Calculated properties

- Li₂MgCl₄ [Cmmm]: SCAN+rVV10 mean atomic volume 18.8 Å³ per atom
- Mg₃CdZn₃O₇ [R3m]: MACE-MPA-0 (machine-learned potential) mean atomic volume 12.9 Å³ per atom
- vanadium monoboride [I4₁/amd], at 10 GPa: SG4 mean atomic volume 8.6 Å³ per atom; vs observed: VB (Cmcm) at ambient pressure: volume = 9.43 Å³/atom (diffraction)
- HgTiPt₆ [P4/mmm]: PET-OMat-S (machine-learned potential) mean atomic volume 16.1 Å³ per atom
- Cu₃SbTe₄ [C2/m]: DFT (r2SCAN) mean atomic volume 24.0 Å³ per atom
- CsGdO₂ [P6₃/mmc], +1.5% biaxial strain in the (0001) plane: DFT (PBEsol) mean atomic volume 19.0 Å³ per atom
- Hf₂ZrTiO₈ [P4̄2m], -1% biaxial strain in the (001) plane: DFT (r2SCAN) mean atomic volume 10.6 Å³ per atom
- C₆H₇FO₃ [P1]: r²SCAN+D3(BJ) mean atomic volume 8.1 Å³ per atom; vs observed: volume = 8.39 Å³/atom (150 K, diffraction)